When Hf2Ni2Si3 in Cmcm is calculated with r2SCAN, the bulk modulus B is 180 GPa. When PbInRh3S2 in #166 is calculated with r²SCAN+rVV10, the charge-current spin polarization Pj (majority spin positive) is 0.00 %, the √⟨v_F²⟩ is 2.85 10⁵ m/s, the min. plasma freq. over all directions is 0.30 eV, the product of bulk resistivity and electron mean free path is 727.6 10⁻¹⁶ Ω m², the resistivity times electron mean free path along the axis where the product is smallest is 567.9 10⁻¹⁶ Ω m² and the Drude plasma frequency for E ∥ a is 0.56 eV. When B2 CoAl in Pm-3m is calculated with r2SCAN, the cell volume per atom is 11.4 Å^3/atom. When GaAl3N4 in Pmn21 is calculated with a fit to the RPA's screening (on r²SCAN's bands), the inverse screening length is 1.39 Å⁻¹. We ran Boltzmann equation in the hybrid HSE06, with O's mass set to 40 on VO in #59 (temperature: 300, mass of: O, mass: 40.0) (remark: without scattering by spins) and found that its average lattice thermal conductivity at 300 K from the Boltzmann transport equation (HSE06, mass of one element changed) is 68.11 W m-1 K-1, its largest principal value of the HSE06 BTE lattice thermal conductivity tensor at 300 K after mass substitution on one element is 82.17 W m-1 K-1, its lattice thermal conductivity along the least conductive direction at 300 K (BTE, HSE06, atomic mass of one element changed) is 56.87 W m-1 K-1, its lattice thermal conductivity anisotropy ratio κ_max/κ_min at 300 K (BTE, HSE06, one element's mass changed) is 1.45, its isotopically pure κ_lat at 300 K (orientational average, phonon BTE, HSE06, mass substitution on one element) is 68.42 W m-1 K-1 and its a-axis lattice thermal conductivity at 300 K (BTE, HSE06, atomic mass of one element modified) is 82.17 W m-1 K-1. We ran r²SCAN+rVV10 on the (213) surface of ZrRhCu2 in I4/mmm and found that its electron work function is 3.99 eV. When the (20-1) surface of Fe13Ge2 in C2/m is calculated with r2SCAN, the surface formation energy is 2.10 J m-2. We ran HSE06 on Cu2ZnGeSeS3 in Cm and found that its computed band gap is 1.46 eV. We ran r²SCAN+rVV10 on ScYSrTe4 in #10 and found that its ρ_calc is 5.08 g/cm³, its decomposition energy (negative if stable) is 36 meV/atom and its atomization energy per atom is 4.60 eV/atom. When κ-Ga2O3 in Pna21 is calculated with r²SCAN, of the electrons alone, at long wavelengths, the birefringence is 0.026 and the index of refraction is 1.971. Experiment gives Ga2O3 (Pna21) a refractive index of 1.94 (film, 185 nm, at 633 nm, spectroscopic ellipsometry). When stannite Cu2HgGeS4 in I-42m is calculated with phonons at Γ and the response to a field (r²SCAN), the zero-frequency dielectric constant ε(0) given to AMSET is 15.3 and the effective polar phonon energy is 20 meV. We ran r2SCAN on Cu3Hf5 in #123 and found that its cell volume per atom is 18.1 Å^3/atom.